DFT results

Heusler Pd2ZrAl (Fm-3m) / PET-MAD (a learned potential that was trained on r2SCAN), at its own relaxed structure and not DFT's / mean atomic volume: 16.6 Å^3/atom
hexagonal CrH (P63/mmc) / r2SCAN+D3 / E_f: 0.02 eV/atom [experimental value: formation enthalpy -6 kJ/mol (298 to 423 K)]
geikielite (magnesium metatitanate) (R3̄, rhombohedral) / PBE+D3 / bulk elastic modulus: 170 GPa [experimental value: bulk modulus 161 GPa (single crystal, high-pressure single-crystal X-ray diffraction)]
cristobalite-type boron orthophosphate (I4̄, tetragonal) / PBEsol / E_f: -2.39 eV/atom